Q: What does hybrid DFT (HSE06) give for a (010)-oriented surface of ScAgTe$_2$O$_8$ (space group Cmmm) (10.7 Å film)?
A: The theoretical energy band gap is 1.12 eV.

Q: What does hybrid DFT (HSE06) give for Si$_3$GeO$_8$ (space group P2$_1$2$_1$2)?
A: The theoretical energy band gap is 6.92 eV.

Task: estimate the HSE12s result for a (11$\bar{2}$0)-oriented surface of K$_4$MgCdSn$_2$ (space group P$\bar{6}$m2) (10.4 Å film).
Answer: theoretical energy band gap 0.39 eV

Q: What does DFT-PBEsol give for Mg2In4AlZnSn4 (space group I222)?
A: The theoretical energy band gap is 0.00 eV.

Task: estimate the rVV10 result for a free-standing 2D crystal of AgBrCl (space group Cm) (1 layer).
Answer: theoretical energy band gap 0.00 eV

Task: estimate the HISS+SOC result for a (010)-oriented surface of InAlPSb (space group Cc) (17.0 Å film).
Answer: theoretical energy band gap 1.64 eV

Q: What does OFR2 give for a (0001) surface slab of Pt$_2$In$_3$ (about 11 Å thick, with Zn for the outermost In)?
A: The theoretical energy band gap is 0.00 eV.

Task: estimate the HISS result for the (100) surface of CdHg2Zn2Te5 (space group I-4m2) (6.7 Å film).
Answer: theoretical energy band gap 1.98 eV

Task: estimate the HISS result for a (11$\bar{2}$0)-oriented surface of KCrSeTe (space group R3m) (7.9 Å film).
Answer: theoretical energy band gap 0.96 eV

Task: estimate the DFT (LDA) result for Pu$_2$Zn$_3$Ga (space group R$\bar{3}$m).
Answer: theoretical energy band gap 0.00 eV

Q: What does rVV10 give for YZnSn$_2$ (space group P4/nmm)?
A: The theoretical energy band gap is 0.00 eV.

Task: estimate the hybrid DFT (HSE06) result for a (001) surface slab of Pd$_3$AuSn (about 9 Å thick (on the ordered crystal's own axes)).
Answer: theoretical energy band gap 0.00 eV

Task: estimate the DFT (r2SCAN) result for the (100) surface of Ru2CuAl3 (space group Pmma) (10.4 Å film).
Answer: theoretical energy band gap 0.00 eV

Task: estimate the HSE12s result for a (001)-oriented surface of Na$_2$TiO$_3$ (space group C2/c) (5.0 Å film).
Answer: theoretical energy band gap 4.97 eV

Q: What does HISS give for the (100) surface of CuAsSe2 (space group Pna21) (11.4 Å film) (remark: doubtful: the cell's symmetry or starting geometry may have kept it from a lower structure)?
A: The theoretical energy band gap is 0.82 eV.

Task: estimate the hybrid DFT (HSE06) result for the (001) surface of La3NPBi (space group P21/m) (9.3 Å film).
Answer: theoretical energy band gap 0.18 eV

Task: estimate the HISS result for the (110) surface of Y2ScAg (space group P4/mmm) (7.4 Å film).
Answer: theoretical energy band gap 0.00 eV

Task: estimate the hybrid DFT (HSE06) result for the (010) surface of Ga2Al2PSb3 (space group Cm) (4.2 Å film).
Answer: theoretical energy band gap 2.10 eV

Q: What does hybrid DFT (HSE06) give for layered LiRhO$_2$?
A: The theoretical energy band gap is 3.38 eV.

Q: What does hybrid DFT (HSE06) give for TiNb2CN2 (space group I4/mmm)?
A: The theoretical energy band gap is 0.00 eV.

Task: estimate the HISS+SOC result for IrGe (space group Pnma).
Answer: theoretical energy band gap 0.00 eV
As measured, IrGe (Pnma) has a band gap of 0 eV (a metal, no gap).

Q: What does DFT (LDA) give for K$_2$Na$_2$HgAs$_2$ (space group R$\bar{3}$m)?
A: The theoretical energy band gap is 0.52 eV.

Task: estimate the DFT (LDA) result for the (100) surface of MnNi3 (space group I4/mmm) (7.0 Å film) (remark: not the ground state).
Answer: theoretical energy band gap 0.00 eV
As measured, bulk MnNi3 (ordered fcc, Pm-3m) has a band gap of 0 eV (metallic, no gap).

Task: estimate the hybrid DFT (HSE06) result for a (0001)-oriented surface of CaIn$_2$Bi$_2$ (space group P6$_3$/mmc) (9.2 Å film).
Answer: theoretical energy band gap 0.00 eV

Q: What does DFT (r2SCAN) give for the (100) surface of VAlO3 (space group P21/m) (9.8 Å film) (remark: not the ground state)?
A: The theoretical energy band gap is 0.85 eV.

Task: estimate the DFT (r2SCAN) result for a (110)-oriented surface of Y$_2$Cu$_2$Ga (space group Cmmm) (3.9 Å film).
Answer: theoretical energy band gap 0.00 eV

Task: estimate the DFT-PBEsol result for a (100) surface slab of PdCu$_8$ (about 12 Å thick ({110} on the underlying cubic axes), with Au for the outermost Cu).
Answer: theoretical energy band gap 0.00 eV

Q: What does hybrid DFT (HSE06) give for K2NiF4-type Ca2GeO4 (space group I4/mmm)?
A: The theoretical energy band gap is 5.11 eV.

Task: estimate the hybrid DFT (HSE06) result for a (100)-oriented surface of MoP$_2$ (molybdenum diphosphide) (space group Cmc2$_1$) (7.8 Å film).
Answer: theoretical energy band gap 0.00 eV
As measured, bulk MoP2 (orthorhombic Cmc21) has a band gap of 0 eV (metallic, no gap).

Q: What does hybrid DFT (HSE06) give for a (001)-oriented surface of ZrTiAg (space group P4/nmm) (9.3 Å film)?
A: The theoretical energy band gap is 0.00 eV.

Q: What does hybrid DFT (HSE06) give for Ti$_3$Ga$_2$N (space group P4$_1$32)?
A: The theoretical energy band gap is 0.00 eV.

Task: estimate the hybrid DFT (HSE06) result for MgGa$_2$SiN$_4$ (space group I$\bar{4}$2m).
Answer: theoretical energy band gap 4.19 eV